Simulation summary

1. monoclinic In2GaSe3 (C2/m, #12), -4.5% isotropic strain within the (001) plane: LDA E_strain 20.91 meV per atom, mean in-plane stress (negative in compression) -2.913 GPa
2. orthorhombic CuBiBr4 (Cmmm, #65): r²SCAN (remark: without LO-TO splitting) maximum zone-center phonon frequency (no LO-TO splitting) 178 1/cm
3. monoclinic TiRuO4 (P2_1/c, #14): MACE-MPA-0 (machine-learned potential) VRH shear modulus G 97.75 GPa, Hill-averaged Young's modulus 259.0 GPa, ν_VRH 0.325, longitudinal wave velocity of the polycrystalline aggregate 7.990 km/s, transverse acoustic velocity vT in polycrystalline form 4.071 km/s, θD^el 630.6 K
4. Hf2Si2SeS (P4mm), +1.5% uniaxial strain along [001], other dimensions held: PBE (remark: without LO-TO splitting) maximum zone-center phonon frequency (no LO-TO splitting) 346 1/cm
5. rhombohedral Mg2TiSnO6 (R3, #146): PBE volumetric mass density 4.650 g/cm³, mean NN distance 1.990 Å, lattice parameter a 5.218 Å, lattice constant c 14.14 Å, mean bond length between the Ti site and its 6 nearest neighbours 2.009 Å
6. monoclinic SnSi7 (Pm, #6), -0.5% isotropic strain within the (001) plane: PET-OMat-S (machine-learned potential) E_strain 0.589 meV per atom, mean in-plane stress (negative in compression) -0.859 GPa
7. monoclinic GeSiO4 (P2, #3), ε = -1.5% along [001], all other strain components zero: mBJ calculated VBM–CBM gap 6.9 eV
8. ZrSSe, two-dimensional structure, +3% in-plane biaxial strain: r²SCAN average electron effective mass 0.60 m0
9. InGaSe2, two-dimensional structure, +1.5% in-plane biaxial strain: PET-MAD-S 1.6+D3(BJ) (machine-learned potential) E_strain 3.694 meV per atom, mean in-plane 2D stress (positive = tensile) 1.166 N/m
10. orthorhombic InNa3O2 (Pmmm, #47): PBEsol formation energy per atom -0.9 eV per atom
11. LuBiAl2O6 (R3), -2.4% biaxial strain in the (0001) plane: HSE06@PBE calculated VBM–CBM gap 4.4 eV
12. trigonal Cu2GaAlO4 (P-3m1, #164), -1.2% isotropic strain within the (0001) plane: GW (G0W0@PBE) calculated direct band gap 2.933 eV
13. NbRu (P4/mmm): LDA DOS near EF (about ±0.2 eV) 1.195 states/eV per atom, average band velocity magnitude at EF 4.548 10⁵ m/s
14. LiAgS (F-43m): MS2 (remark: without LO-TO splitting) maximum zone-center phonon frequency (no LO-TO splitting) 263 1/cm
15. phenacite-type germanium nitride, -1.5% isotropic strain within the (0001) plane: PBE lattice parameter a 8.035 Å, lattice constant c 3.147 Å, volumetric mass density 5.170 g/cm³, mean NN distance 1.846 Å, shortest N–neighbor distance in the first coordination shell 1.840 Å, longest N–neighbour distance in the first coordination sphere 1.856 Å; vs measured: unstrained Ge3N4 (phase not stated): density 5.25 g/cm³ (300 K); unstrained Ge3N4 (β, P63/m): a = 8.028, c = 3.077 Å
16. rhombohedral Ti4MoCN4 (R3m, #160): PET-OMat-S (machine-learned potential) lowest zone-centre optic mode frequency (negative when imaginary) 88.65 1/cm
17. tetragonal NbZrO4 (P4/mmm, #123), +2.4% axial strain in the [110] direction: LDA DOS near EF (about ±0.2 eV) 0.701 states/eV per atom
18. cubic IrInBi (F-43m, #216): r²SCAN formation energy per atom -0.1 eV per atom
19. Cu (Fm-3m): r²SCAN volume per atom 11 Å3/atom; vs measured: volume 11.81 Å³/atom (diffraction)
20. trigonal InGaN2 (P3m1, #156): PBE lattice parameter a 3.398 Å, lattice constant c 16.69 Å, volumetric mass density 6.345 g/cm³, mean NN distance 2.028 Å, shortest Ga–neighbor distance in the first coordination shell 1.947 Å, longest Ga–neighbour distance in the first coordination sphere 2.051 Å
21. monoclinic GeSn2S3Se3 (Cm, #8): r²SCAN+rVV10 mean bond length between the Ge site and its 6 nearest neighbours 2.521 Å
22. Cu2Cd3P10 (R3m), -1% uniaxial strain along [1-100]: PBE E_strain 0.736 meV per atom, uniaxial stress σ (positive in tension) -1.181 GPa
23. W4Se5Te3 (P3m1): LDA average electron effective mass 0.47 m0
24. WCoSi2 (P4/mmm): r²SCAN (remark: doubtful: it includes the strain energy of another functional's geometry) formation energy per atom 0.0 eV per atom